Nb2WMoSi8 [Cmm2] was studied in GGA-PBEsol, where its V/N equals 13.9 A^3/atom.
Within vdW-DF-cx, ordered Hf₀.₅Ti₀.₅Si [Cmmm] is found to have a V/N of 16.0 A^3/atom.
AuCu3-type YPd₃ was studied in r2SCAN+rVV10, where its V/N equals 17.0 A^3/atom. As measured, it has a volume of 16.83 Å³/atom (diffraction).
Within PET-MAD-S 1.6 (machine-learned potential), CdPd2 [Fd-3m] is found to have a V/N of 17.2 A^3/atom.